{"compound": "monoclinic Ge₂Bi₂S₅", "space_group": "Cm, No. 8", "method": "DFT-LDA", "ΔHf [eV/atom]": -0.32}
{"compound": "rhombohedral ordered GaTe₀.₅Se₀.₅", "space_group": "R3m, No. 160", "system": "2D form, 3 ML", "method": "HSE06 hybrid DFT", "calculated bandgap [eV]": 1.26, "measured": "GaTe0.5Se0.5 (alloy, monoclinic, C2/m): band gap = 1.8 eV (nanostructure, photoluminescence)"}
{"compound": "vanadium(IV) oxide(R)", "system": "(001) face, 8.2 Å thick", "method": "PET-MAD-S 1.6 (machine-learned potential)", "surface energy σ [J/m2]": 1.19}
{"compound": "1T-hafnium(IV) selenide", "space_group": "P-3m1, No. 164", "system": "Zr atom occupying a Hf lattice site (ZrHf), 1/9 substitution", "method": "PBE+D3(BJ)", "lattice parameter along the a axis [Å]": 3.720, "c-axis length [Å]": 6.079, "average distance from the impurity site to the 6 nearest atoms [Å]": 2.683, "change in cell volume per atom [%]": -0.041}
{"compound": "orthorhombic MgCdHgTe₃", "space_group": "Imm2, No. 44", "method": "LDA+U", "directionally averaged hole effective mass (harmonic mean) [m_e]": 0.150}
{"compound": "IrCo6", "space_group": "C2/m", "system": "(100) surface, 4.1 Å film", "method": "DFT (PBEsol)", "mean distance to the closest neighbouring atom [Å]": 2.374, "slab thickness between the outermost nuclei [Å]": 3.335, "separation of the closest pair of atoms [Å]": 2.340}
{"compound": "hexagonal RuIr (11-20) surface", "space_group": "P-6m2, No. 187", "system": "6.8 Å thick", "method": "DFT (PBEsol)", "surface energy σ [J/m2]": 3.71}
{"compound": "orthorhombic Cs₂AgTaS₄", "space_group": "Fddd, No. 70", "method": "DFT (PBEsol)", "volume per atom [A^3/atom]": 31.5, "measured": "volume = 32.40 Å³/atom (diffraction)"}